Compound & Symmetry & Functional & r2SCAN gap with SOC [eV] & measured \\
\hline
Ca$_{2}$BN$_{2}$F & Pnma, No. 62 & r2SCAN + spin-orbit coupling & 3.44 & - \\
Cs3KAu2Sb2 & Pm & r2SCAN + spin-orbit coupling & 1.12 & - \\
CsRbCaH$_{4}$ & I4mm, No. 107 & r2SCAN + spin-orbit coupling & 3.55 & - \\
NH$_{4}$CsI$_{2}$ & I4$_{1}$/amd, No. 141 & r2SCAN + spin-orbit coupling & 3.96 & - \\
C$_{10}$H$_{10}$N$_{2}$O$_{4}$ & P-1, No. 2 & r2SCAN + spin-orbit coupling & 3.16 & - \\
KAg$_{3}$ZrS$_{4}$ & P-43m, No. 215 & r2SCAN + spin-orbit coupling & 1.68 & - \\
SrWO$_{4}$ & Cmc2$_{1}$, No. 36 & r2SCAN + spin-orbit coupling & 2.71 & - \\
hexagonal La(OH)$_{3}$ & - & r2SCAN + spin-orbit coupling & 4.28 & - \\
Ca$_{2}$PdO$_{4}$ & Pbam, No. 55 & r2SCAN + spin-orbit coupling & 1.07 & - \\
BaTa$_{2}$O$_{6}$ & P4/mmm, No. 123 & r2SCAN + spin-orbit coupling & 2.63 & BaTa2O6 (orthorhombic): band gap = 4.1 eV \\
AgInS$_{2}$ & R3m, No. 160 & r2SCAN + spin-orbit coupling & 0.99 & AgInS2 (chalcopyrite, I-42d): band gap = 1.9 eV \\
Ba$_{2}$Ag$_{8}$S$_{7}$ & Pmn2$_{1}$, No. 31 & r2SCAN + spin-orbit coupling & 1.39 & - \\
KPb$_{2}$YBr$_{8}$ & P2/m, No. 10 & r2SCAN + spin-orbit coupling & 2.80 & - \\
Bi$_{2}$MgO$_{5}$ & Pbca, No. 61 & r2SCAN + spin-orbit coupling & 0.98 & - \\
RbKAs$_{2}$P & Fmmm, No. 69 & r2SCAN + spin-orbit coupling & 0.67 & - \\
RaRhF$_{5}$ & Immm, No. 71 & r2SCAN + spin-orbit coupling & 0.47 & - \\
C$_{15}$H$_{14}$ClN$_{5}$O$_{4}$ & C2/c, No. 15 & r2SCAN + spin-orbit coupling & 2.78 & - \\
C$_{13}$H$_{20}$BNO$_{2}$ & P-1, No. 2 & r2SCAN + spin-orbit coupling & 4.04 & - \\
SrCaHf$_{2}$O$_{6}$ & Imm2, No. 44 & r2SCAN + spin-orbit coupling & 4.65 & - \\
AuNpO$_{5}$ & C2/m, No. 12 & r2SCAN + spin-orbit coupling & 0.52 & - \\
RbAgSe$_{4}$ & P2$_{1}$2$_{1}$2$_{1}$, No. 19 & r2SCAN + spin-orbit coupling & 1.35 & band gap = 1.58 eV (optical diffuse reflectance) \\
C4H7AsO2S2 & Fdd2 & r2SCAN + spin-orbit coupling & 3.58 & - \\
RbBiIn$_{2}$Br$_{6}$ & R3, No. 146 & r2SCAN + spin-orbit coupling & 1.98 & - \\
Ac$_{2}$InSbO$_{7}$ & Imma, No. 74 & r2SCAN + spin-orbit coupling & 2.57 & - \\